DFT results

Q: What does PBEsol give for Al4AsSb3 in Cm (+1.5% biaxial strain in the (010) plane, other dimensions held)?
A: The electron band mass is 0.09 mₑ.

Task: estimate the PBE+D3(BJ) result for Al2SeTe in R3m.
Answer: K_0 28 GPa

Q: What does Stillinger-Weber (force field) give for Hg7SeSTe5 in Cm (+1.5% biaxial strain in the (001) plane)?
A: The mean atomic volume is 32.0 Å³/atom.

Task: estimate the PBEsol result for GeMg4O8Si in P3m1 (+2.25% biaxial strain in the (10-10) plane).
Answer: mean atomic volume 11.0 Å³/atom

Q: What does r²SCAN give for BiGaIn2P2 in P3m1?
A: The enthalpy of formation is -0.24 eV/atom.

Q: What does HSEsol give for BiGaIn2O6 in R3?
A: The calculated bandgap energy is 2.81 eV.

Q: What does LDA give for MnNiP in P-62m (-3.6% biaxial strain in the (0001) plane)?
A: The strain perpendicular to the (0001) plane is 3.102 %.

Q: What does PBE give for GaAlAs2 in P3m1?
A: The K_0 is 64 GPa.

Q: What does r²SCAN give for HgS2Zn in Cm (+1.5% uniaxial strain along [010])?
A: The a-axis length is 14.72 angstrom, the unit-cell edge length b is 4.027 angstrom, the unit-cell edge length c is 9.572 angstrom, the mass density is 6.020 g/cm³, the avg. NN distance r_NN is 2.411 angstrom and the d_min(Hg–first shell) is 2.515 angstrom.

Q: What does PBE+U give for F7MnNb in P21/m?
A: The enthalpy of formation is -3.22 eV/atom.

Task: estimate the LDA result for As2Ga2InN in P3m1 (remark: without LO-TO splitting).
Answer: highest-frequency Γ mode without LO–TO splitting 578 cm-1

Q: What does MACE-MPA-0 (machine-learned potential) give for LuDyFe4 in F-43m (+2.4% biaxial strain in the (001) plane)?
A: The mean atomic volume is 16.2 Å³/atom.

Q: What does LDA give for Al2AsSb in P-4m2 (remark: without LO-TO splitting)?
A: The highest-frequency Γ mode without LO–TO splitting is 366 cm-1.

Task: estimate the PBE result for L12 In3Sc (-3.6% uniaxial strain along [111]).
Answer: density of electronic states g(E) within roughly 0.2 eV on either side of the Fermi level 0.482 states/eV per atom

Q: What does PBE0 give for CdMn3Se4 in P3m1 (+2.4% biaxial strain in the (0001) plane)?
A: The calculated bandgap energy is 2.29 eV.

Q: What does PBEsol give for β-N4Si3 in P63/m (+2% uniaxial strain along [0001], other dimensions held) (remark: without LO-TO splitting)?
A: The highest-frequency Γ mode without LO–TO splitting is 1014 cm-1.
In experiments on unstrained N4Si3 (beta, P63/m), the highest zone-centre phonon is 1045 cm⁻¹ (ceramic, 300 K, micro-Raman).

Task: estimate the rev-vdW-DF2 result for GeO4Sn2Zn in P4mm.
Answer: calculated lowest direct band-gap energy E_dir 1.738 eV

Task: estimate the PBE result for MnS3Y in P63/mmc.
Answer: magnetic moment per atom 0.80 Bohr magnetons per atom

Q: What does RPBE give for AlIn3O6 in R3?
A: The calculated bandgap energy is 2.09 eV.

Task: estimate the LDA result for delta-NTi.
Answer: mean atomic volume 9.1 Å³/atom
When it is measured, the volume is 9.49 Å³/atom (diffraction).

Task: estimate the r²SCAN result for AlLa2O6Sc in P-6m2.
Answer: hole effective mass (harmonic mean over directions) 2.276 mₑ

Task: estimate the PBEsol result for C2TaZr in R-3m.
Answer: mean atomic volume 11.7 Å³/atom

Task: estimate the PET-OMat-S (machine-learned potential) result for Fe2PtPd in Pmmm.
Answer: K_0 161 GPa

Task: estimate the rSCAN result for In5N6Y in P-3m1 (remark: doubtful).
Answer: hole effective mass (harmonic mean over directions) 0.461 mₑ

Task: estimate the SevenNet-l3i5 (machine-learned potential) result for Al3Co2Sm in P6/mmm (+1% biaxial strain in the (0001) plane).
Answer: energy relative to the unstrained structure 1.750 meV atom⁻¹ and mean in-plane stress (negative in compression) 1.702 GPa

Task: estimate the r2SCAN+rVV10 result for a two-dimensional (2D) nanosheet of S2Sb2SnTe2 (+0.5% biaxial strain in its plane) (remark: doubtful).
Answer: CBM depth below vacuum 4.18 eV

Q: What does PBE give for a two-dimensional (2D) nanosheet of S2W?
A: The VBM depth below vacuum is 5.73 eV.

Task: estimate the r²SCAN result for Al2LaO6Y in P21/c.
Answer: mass density 4.739 g/cm³, avg. NN distance r_NN 1.851 angstrom, a-axis length 5.271 angstrom, unit-cell edge length b 5.375 angstrom, unit-cell edge length c 10.57 angstrom and angle β between the conventional lattice vectors a and c 117.9 °

Task: estimate the PBE result for AuCuSn8 in C222.
Answer: mean atomic volume 25.5 Å³/atom

Q: What does MACE-MPA-0 (machine-learned potential) give for LaNaO6Sn2 in P4/mmm?
A: The mean atomic volume is 13.6 Å³/atom.

Task: estimate the PET-OMat-S (machine-learned potential) result for Al2CaIn2 in Imm2 (remark: doubtful: it relaxed to a cell whose proportions differ from the given one's by over 8%).
Answer: mean atomic volume 24.9 Å³/atom

Task: estimate the LDA result for AlGaO6Sc2 in R3 (-1.5% biaxial strain in the (0001) plane).
Answer: calculated lowest direct band-gap energy E_dir 4.457 eV